Nb2Al (space group I4/mmm) by r2SCAN -> mean atomic volume 17.4 Å3/atom
rhombohedral AgBiTe2 (space group R-3m, rhombohedral), input structure in space group P-3m1 by LDA -> mean atomic volume 27.5 Å3/atom; vs experiment: AgBiTe2 (P-3m1): volume = 29.89 Å³/atom (diffraction)